trigonal Cu3In2 (P-3m1), lattice fixed to that of Ag3In2
functional: WC
near-Fermi-level density of states (DOS, window half-width ≈ 0.2 eV): 0.311 states/eV per atom

tetragonal PdV2 (P4/nmm), P = 2 GPa
functional: DFT-PBEsol
volume per atom: 13.4 Å³/atom

cubic AsInSn (F-43m)
functional: PET-OMat-S (machine-learned potential)
wavenumber of the lowest-lying optical phonon at the Brillouin zone centre (negative if imaginary): 75.80 cm-1

Mg5Y3 (I4/mmm)
functional: AM05
remark: doubtful: it includes the strain energy of another functional's geometry
heat of formation: -0.08 eV/atom

hexagonal lithium iodate, P = 10 GPa
functional: DFT-PBEsol
remark: without LO-TO splitting
ω_max(Γ): 793 cm-1
observed: LiIO3 (P63) at ambient pressure: highest zone-centre phonon = 848 cm⁻¹ (single crystal, E1 polar mode, Raman)

cubic F6GaIn2Na (Fm-3m)
functional: PET-MAD-S 1.6 (machine-learned potential)
heat of formation: -2.52 eV/atom

orthorhombic Sr2CuO3 (distrontium cuprate) (Immm), -1% (010) biaxial strain
functional: r²SCAN+D4
computed E_gap: 0.00 eV
observed: unstrained Sr2CuO3 (single-chain cuprate, Immm): band gap = 1.5 eV

tetragonal Co3V2 (I4/mmm), P = 16 GPa
functional: MS-B86bl
volume per atom: 10.7 Å³/atom

tetragonal LaNi2Si2 (I4/mmm)
functional: DFT (LDA)
volume per atom: 15.5 Å³/atom

Ba2ErTaO6 (Fm-3m)
functional: LDA+U
volume per atom: 14.4 Å³/atom

Ca4BiTe2Cl (I4/mmm)
functional: DFT-r2SCAN
one-third of the trace of the high-frequency dielectric tensor: 6.249
n∞ (orientational average): 2.500

orthorhombic AgSbSn (Amm2)
functional: DFT (LDA)
remark: doubtful: it includes the strain energy of another functional's geometry
heat of formation: 0.10 eV/atom